PBEsol gives HfSnS$_{2}$Se$_{2}$ in C2, #5 (remark: doubtful) a static permittivity of 10.6.
HSE06 predicts that Al$_{2}$PAs in P$\bar{4}$m2, #115 has a calculated band gap of 2.06 eV.
GFN1-xTB (tight binding) gives a sheet of WMo2S4TeSe (+1.5% biaxial strain in its plane) an energy relative to the unstrained cell of 4.322 meV/atom and a mean in-plane stress, positive in tension of 1.448 N/m.
HSE06@PBE gives GeO in Pbcm, #57 a calculated band gap of 3.17 eV.
PBE gives SrPbZr$_{2}$O$_{6}$ in Pmm2, #25 (uniaxial strain ε = -3.6% along [010]) an energy relative to the unstrained cell of 10.82 meV/atom and a uniaxial stress, positive in tension of -5.873 GPa.
SevenNet-0 (machine-learned potential) predicts that KLiTa$_{2}$O$_{6}$ in R32, #155 has a volume of 12.4 Å³ per atom.
PBEsol gives InSbSe4 in Cmmm a calculated band gap of 0.00 eV.
PBEsol predicts that rutile WO$_{2}$ has a density of states within about 0.2 eV of the Fermi level of 0.307 states/eV per atom.
PET-OMat-S (machine-learned potential) gives Ag2ZnGeS4 in I-4, no. 82 (biaxially strained by +1.5% in the (001) plane) an energy relative to the unstrained cell of 1.784 meV/atom and a mean in-plane stress, positive in tension of 0.876 GPa.
GW (G₀W₀@PBE) gives ZrPtS$_{4}$ in P2/m, #10 a calculated band gap of 1.24 eV.
PBEsol gives ZrTi$_{3}$Si$_{8}$ in C222, #21 (uniaxial strain ε = +2% along [100]) a lattice constant a of 8.469 Å, a lattice constant b of 8.623 Å, a lattice constant c of 4.834 Å, a density of 4.324 g/cm³, a mean distance to the nearest neighbour of 2.544 Å and a shortest distance from Si to its first shell of neighbours of 2.515 Å.
LAK predicts that AlVO$_{4}$ in Cmmm, #65 (remark: doubtful: it includes the strain energy of another functional's geometry) has an energy of formation of -2.85 eV per atom.
PBE+D3(BJ) gives In$_{3}$GaP$_{4}$ in Pmm2, #25 (+3% (001) biaxial strain, out-of-plane dimension fixed) a hole mass (harmonic mean over directions) of 0.108 m_e.
PBE gives NaLaTi$_{2}$O$_{6}$ in Fm$\bar{3}$m, #225 a bulk modulus of 180 GPa.
PBE0@PBE predicts that Ba2BiTaO6 in R-3 (+1% uniaxial strain along [0001]) has a calculated smallest direct gap of 4.435 eV. Experimentally, Ba2BiTaO6 (R-3) has a band gap of 3.2 eV (film, 40 nm, optical absorption).
PBEsol gives AuCuSb in Pmm2, #25 (-1.5% equibiaxial strain in (001)) a longest distance from Au to its first shell of neighbours of 2.988 Å and a strain normal to the (001) plane of 2.238 %.
MS2 gives InBP$_{2}$ in P3m1, #156 a density of states within about 0.2 eV of the Fermi level of 0.068 states/eV per atom.
PBE predicts that cubic SrZrO3 in Pm-3m has a calculated smallest direct gap of 3.653 eV.
PET-MAD-S 1.6 (machine-learned potential) predicts that LiAgF$_{2}$ in Cm, #8 has a shear modulus (Hill average) of 16.20 GPa, a Young's modulus (Hill average) of 44.89 GPa, a Poisson's ratio (Hill average) of 0.385, a longitudinal speed of sound in a polycrystal of 3.986 km/s, a transverse speed of sound in a polycrystal of 1.721 km/s and an elastic Debye temperature of 255.8 K.
PBE predicts that NiAs-type MoN in P6$_{3}$/mmc, #194 has a density of states within about 0.2 eV of the Fermi level of 0.487 states/eV per atom and a mean Fermi velocity of 6.843 10⁵ m/s.
vdW-DF predicts that cubic perovskite KTaO$_{3}$ has a bulk modulus of 176 GPa. In experiments on KTaO3 (Pm-3m), the bulk modulus is 235 GPa (cubic perovskite, adiabatic).
PET-MAD-S 1.6 (machine-learned potential) predicts that LiTaO3 in P21/c has a volume of 12.0 Å³ per atom. In the lab, LiTaO3 (R3c) shows a volume of 10.57 Å³/atom (293 K, diffraction).
PBE predicts that NiBr$_{3}$ in R$\bar{3}$, #148 (lattice fixed to that of CrBr$_{3}$) has a largest spin moment on one atom of 0.717 μB.
PET-OMat-S (machine-learned potential) predicts that Fe7Ru in P-6m2 has a bulk modulus of 113 GPa.